First-principles data

| compound | symmetry | system | method | remark | calculated smallest direct gap [eV] | lab value |
|---|---|---|---|---|---|---|
| Cs2Pt3S2Se2 | Fmm2 | +2% biaxial strain in the (001) plane | HSE06@PBE | - | 2.550 | - |
| orthorhombic Nb₂O₅ | Pbam | - | LDA | - | 2.479 | Nb2O5 (orthorhombic T-phase, Pbam): band gap 3.42 eV (powder, UV-vis spectroscopy) |
| rhombohedral Ga₂InO₆Sc | R3 | +0.8% (0001) biaxial strain | HSE06 | - | 4.150 | - |
| open-framework Si (Si24) | - | at 4 gigapascals | GLLB-SC | - | 0.919 | Si (Cmcm) at ambient pressure: smallest direct gap 1.51 eV (single crystal, optical absorption) |
| rhombohedral Pb₂SSe | R-3m | - | LDA | doubtful: the gap is so narrow that the bands may be crossed or inverted | 0.126 | PbS0.5Se0.5 (alloy, Fm-3m): band gap 0.33 eV (300 K) |
| Sc2SSeTe | R3m | - | HSE06 | - | 2.262 | - |
| trigonal Pb₆S₃SeTe₂ | P3m1 | - | LDA | - | 0.667 | - |
| cubic GeTe | Fm-3m | - | PBE | - | 0.353 | - |
| trigonal InN₃Sc₂ | P-3m1 | - | r2SCAN | - | 2.528 | - |
| trigonal AgClInP | P3m1 | +4.5% biaxial strain in (10-10), no Poisson relaxation | LAK | - | 1.241 | - |
| trigonal BInN₂ | P3m1 | - | GW (G0W0 from PBE) | - | 1.391 | - |
| rhombohedral C₇Si₆Sn | R3m | -3% axial strain in the [1-100] direction | PBE+D3 | - | 2.168 | - |
| InGaSe2 | - | sheet, +3.2% uniaxial strain along a shortest lattice vector | PBEsol | - | 1.597 | - |
| tetragonal perovskite O₃PbTi | - | +2% (110) biaxial strain | PBE0 | - | 4.632 | - |
| cubic PtSiTi | F-43m | in the unit cell of TiNiSi | PBE+SOC | - | 1.565 | - |
| orthorhombic AlLaO₃ | Imma | - | HSE06@PBE | - | 5.656 | AlLaO3 (perovskite, R-3c): band gap 5.6 eV |
| monoclinic O₅SbTa | Pm | at 12 gigapascals | GW (G0W0 from PBEsol) | - | 5.343 | - |
| tetragonal NaO₂STa | P4/mmm | +2% biaxial strain in (110), no Poisson relaxation | HSE06@PBE | - | 2.519 | - |
| trigonal AlN₂Sc | P3m1 | at 10 gigapascals | PBE0 | - | 4.025 | - |
| tetragonal GeHf₃O₈ | P-4m2 | - | PBE+rVV10L | - | 1.160 | - |
| monoclinic GeN₈Si₅ | Pm | +3% (010) biaxial strain | GFN1-xTB (tight binding) | - | 3.128 | - |
| Al3PAs2 | I-4m2 | +1.2% uniaxial strain along [001] | GW (G0W0 from PBE) | - | 2.522 | - |
| cubic MoO₆Sr₂Zn | Fm-3m | at 7.5 gigapascals | PBE0@PBE | - | 4.886 | - |
| trigonal AlIn₅N₆ | P3m1 | +1.5% (0001) biaxial strain | PBEsol+D3 | doubtful: the gap is so narrow that the bands may be crossed or inverted | 0.125 | - |